Calculations on rock-salt tungsten monocarbide (constrained to the TiC lattice) with LDA (remark: doubtful) yield a ⟨v_F⟩ of 7.836 10⁵ m/s.
With r²SCAN+D3(BJ)-ATM, we obtain for 1T-TiS2 (P-3m1) (remark: doubtful: the gap is so narrow that the bands may be crossed or inverted) a calculated band-gap energy of 0.14 eV. In experiments on it, the band gap is 0.3 eV (give or take 0.1, an indirect gap, at an unstated temperature, by angle-resolved photoemission, on a nearly stoichiometric sample).
With PBEsol, we obtain for Re5Ga (Cmmm) (-3% biaxial strain in the (100) plane) a calculated band-gap energy of 0.00 eV.
Calculations on GaAlBP3 (P3m1) (at 16 GPa) with r2SCAN yield a lowest q = 0 optical phonon frequency ν_opt (minus sign if imaginary) of 72.24 1/cm, an average lattice thermal conductivity at 300 K of 45.12 W/(m K), a lattice contribution to the thermal conductivity normal to the c axis at 300 K of 53.45 W/(m K), a phonon thermal conductivity along the c-axis at 300 K of 28.46 W/(m K) and a direction-averaged lattice contribution to the thermal conductivity at 300 K with every element isotopically pure of 46.78 W/(m K).